First-principles data

Crystal	Space group	measured	Method	Remark	Result
C30H24CuN6O10S2	P-1	-	hybrid DFT (HSE06)	-	calculated band gap 2.12 eV
Y5AsS4	Immm	-	DFT (r2SCAN)	metallic, and in good metals electrons carry most of the heat	bulk over shear modulus 1.81; longitudinal sound speed 5.79 km/s; transverse sound speed 3.26 km/s; mean sound speed 3.63 km/s; Debye temperature 387 K; minimum lattice thermal conductivity 0.88 W/(m K)
intermetallic Sc2MoMn	P4mm	-	DFT (r2SCAN)	-	interband ε2 (3 eV) 14; interband ε2 (5 eV) 8.8
intermetallic BaSrPdIn	R3m	-	r²SCAN+rVV10	-	mean Bader basin volume (Ba) 43.8 Å³; mean Bader basin volume (Sr) 38.4 Å³; mean Bader basin volume (Pd) 34.4 Å³; mean Bader basin volume (In) 38.5 Å³
BaGeP	P21/m	-	r²SCAN+rVV10	-	band centre from the Fermi level (filled shells, P 3p) -1.93 eV
β-Hf2O(PO4)2	-	-	DFT (r2SCAN)	-	hole mass (along a) 1.9 m_e; hole mass (along b) 2.8 m_e; hole mass (along c) 36 m_e
EuNbO4	C2/c	optical gap 4.73 eV (from a fit that allows for excitons, at an unstated temperature, by diffuse reflectance, on a powder)	hybrid DFT (HSE06)	-	calculated band gap 3.32 eV
Co9S8 (cobalt sulfide)	Fm-3m	-	DFT (r2SCAN)	-	interband ε2 (3 eV) 13; interband ε2 (5 eV) 1.7
PdCuIn4	I422	-	DFT (r2SCAN)	-	interband ε2 (3 eV) 12; interband ε2 (5 eV) 4.3
intermetallic La4CoAg	C2/c	-	DFT (r2SCAN)	-	volume 29.7 Å³ per atom
fcc Ca	Fm-3m	C11 27 GPa, C12 18.2 GPa, C44 14 GPa (single crystal)	DFT (r2SCAN)	-	elastic constant (C11) 22.5 GPa; elastic constant (C12) 15.3 GPa; elastic constant (C44) 16.3 GPa
CuCrTiS4 (copper chromium titanium sulfide)	Ima2	-	DFT (r2SCAN)	-	mean Bader charge (Cu) 0.62 e; mean Bader charge (Cr) 1.40 e; mean Bader charge (Ti) 1.86 e; mean Bader charge (S) -0.97 e
Y4AlGe8 (yttrium aluminum germanide)	Pmm2	-	DFT (r2SCAN)	-	reflectance (450 nm) 52 %; reflectance (550 nm) 58 %; reflectance (633 nm) 62 %; reflectance (650 nm) 63 %
MnIrCl6 (manganese iridium chloride)	C2	-	hybrid DFT (HSE06)	-	sizes of the largest moments within atomic spheres (Mn) 4.40 μB; sizes of the largest moments within atomic spheres (Ir) 0.53 μB
K3OsBr2F6	C2/m	-	hybrid DFT (HSE06)	-	calculated least direct gap 2.08 eV
KSbO2	C2/c	-	DFT (r2SCAN)	-	quadrupole coupling size (Sb) 507 MHz; highest NQR line (Sb) 144 MHz; field gradient Vzz (O) 7.81 ×10²¹ V/m²; field gradient's asymmetry (O) 0.37; quadrupole coupling size (O) 4.83 MHz; highest NQR line (O) 1.41 MHz